Simulation summary

## BaCu2SnS4 (P3121), Se substituting for S (site 1 of 2), 1 in 12
HSE06 hybrid DFT results
theoretical widest DOS gap near the Fermi level E_F: 1.618 eV
theoretical occupied-unoccupied gap: 1.618 eV
observed: undoped BaCu2SnS4 (P3221): band gap 1.88 eV (UV-vis diffuse reflectance)

## HgCd5S3Se3 (P3m1)
HSE06@PBE results
theoretical widest DOS gap near the Fermi level E_F: 1.188 eV
theoretical occupied-unoccupied gap: 1.188 eV